DFT results

HSE run on MgZn2STeSe in C2 finished: calculated minimum direct band gap = 2.454 eV
PET-OMat-S+D3(BJ) (machine-learned potential) run on Sc2InYN4 in R-3m (remark: without LO-TO splitting) finished: maximum zone-center phonon frequency (no LO-TO splitting) = 617 cm⁻¹
HSE06+D3(BJ) run on ZrPtSSe3 in P3m1, +1.5% biaxial strain in the (0001) plane finished: calculated energy band gap = 0.19 eV
HSE run on Hf4InSnN2 in P-6m2 finished: calculated energy band gap = 0.00 eV
PET-OMat-S (machine-learned potential) run on WIr4Al3 in P4/mmm finished: bulk modulus K = 252 GPa
WC run on MnZnCl2 in C2/m finished: net magnetization = 0.00 Bohr magnetons per atom
r²SCAN+rVV10 run on PbGe2Br6 in C2/m finished: lattice parameter a = 17.26 Å, unit-cell parameter b = 4.107 Å, unit-cell parameter c = 8.083 Å, density = 4.895 g/cm^3, mean NN distance = 2.823 Å, conventional-cell β = 99.86 degrees
GGA-PBEsol run on CaSb2 (calcium diantimonide) in P21/m finished: lattice parameter a = 4.594 Å, unit-cell parameter b = 4.236 Å, unit-cell parameter c = 8.665 Å, density = 5.791 g/cm^3, mean NN distance = 3.096 Å, conventional-cell β = 105.3 degrees [experimental value: a = 4.741, b = 4.182, c = 9.073 Å (monoclinic CaSb2 type, powder XRD, on the paper's own axes)]
PET-OMAD-S (machine-learned potential) run on Pt2Cu5Ag in I4/mmm finished: bulk modulus K = 169 GPa
GGA-PBEsol run on BeZn3Se4 in R3m finished: cell volume per atom = 21.0 Å³/atom
GGA-PBEsol run on Mg4Sc4ZnCu in Cmmm (remark: doubtful: it relaxed to a cell whose proportions differ from the given one's by over 8%) finished: cell volume per atom = 20.6 Å³/atom
optB88-vdW run on TiWCu in I4mm finished: calculated energy band gap = 0.00 eV
optB88-vdW run on Mg2Zn3S4Te in R3m finished: calculated energy band gap = 0.18 eV
MACE-MPA-0+D3(BJ) (machine-learned potential) run on CaPbCdO2Cl2 in Cm finished: cell volume per atom = 20.9 Å³/atom
SOGGA11-X run on AcY2Tl3Te6 in C2/m finished: calculated energy band gap = 2.83 eV
GGA-PBEsol run on MgCd5S6 in C222 (remark: without LO-TO splitting) finished: maximum zone-center phonon frequency (no LO-TO splitting) = 343 cm⁻¹
r²SCAN run on ZnC4H4O4 in C2 finished: static dielectric constant ε0 = 3.9
DFT-LDA run on Se (selenium) in P3121 (remark: doubtful: it includes the strain energy of another functional's geometry) finished: relative energy vs. the C2/c polymorph = -143.3 meV atom⁻¹
DFT-LDA run on MnSnNi10 in C2/m finished: electronic DOS in a window of about ±0.4 eV centered on the Fermi energy = 1.357 states/eV per atom, spin polarization near the Fermi level = -22.00 %, maximum local spin moment = 3.213 μ_B
GGA-PBEsol run on ScLaYAg in P4mm finished: bulk modulus K = 47 GPa
r²SCAN+SOC run on Nb2HfC3 in Immm finished: ΔEf = -0.85 eV atom⁻¹
r²SCAN run on Sc2HfInC in P4/mmm, +1% uniaxial strain along [110] finished: lowest zone-center optical phonon frequency (negative if imaginary) = 118.8 cm⁻¹
HSE run on Li2SOH2 in Pmn21 finished: calculated energy band gap = 4.54 eV
r²SCAN+rVV10 run on WMo2STe3Se2 in Cm, -3% biaxial strain in the (001) plane finished: strain energy Es = 25.88 meV atom⁻¹, average of the two in-plane principal stresses (tension taken as positive) = -6.185 GPa
PET-OMat-S (machine-learned potential) run on GaAlAsBi in R3m finished: ΔEf = -0.10 eV atom⁻¹
WC run on InGa2Al3As4Sb2 in Cm (remark: doubtful: it includes the strain energy of another functional's geometry) finished: excess enthalpy over a mechanical mixture of Cm In3Al3As4Sb2 and Cm Ga3Al3As4Sb2 = -0.540 meV atom⁻¹
HSE run on CaMgAgEu in F-43m (remark: not the ground state) finished: electronic DOS in a window of about ±0.2 eV centered on the Fermi energy = 0.722 states/eV per atom, spin polarization near the Fermi level = -4.61 %, G_Hill = 11.14 GPa, isotropic Young's modulus in the Voigt–Reuss–Hill (VRH) scheme = 28.98 GPa, elastic stiffness c11 = 33.74 GPa, elastic stiffness c12 = 19.56 GPa
GGA-PBEsol run on AlO (aluminum(II) oxide) in Immm finished: density = 2.846 g/cm^3, mean NN distance = 1.893 Å, lattice parameter a = 3.218 Å, unit-cell parameter b = 3.750 Å, unit-cell parameter c = 8.314 Å, mean distance d_avg of the 4 nearest atoms from the Al site = 1.928 Å
MACE-MPA-0 (machine-learned potential) run on MgZr2Zn in P4mm finished: G_Hill = 34.39 GPa, isotropic Young's modulus in the Voigt–Reuss–Hill (VRH) scheme = 87.95 GPa, elastic stiffness c11 = 119.0 GPa, elastic stiffness c12 = 31.47 GPa, elastic stiffness c13 = 52.22 GPa, elastic stiffness c33 = 87.46 GPa
HSE run on MnZnGe in P4/nmm (remark: not the ground state) finished: calculated energy band gap = 0.00 eV
GGA-PBEsol run on BaCaAsF in P4/nmm finished: lowest zone-center optical phonon frequency (negative if imaginary) = 41.84 cm⁻¹
SCAN0 run on Cd2ZnS2Te in Imm2 finished: calculated minimum direct band gap = 2.243 eV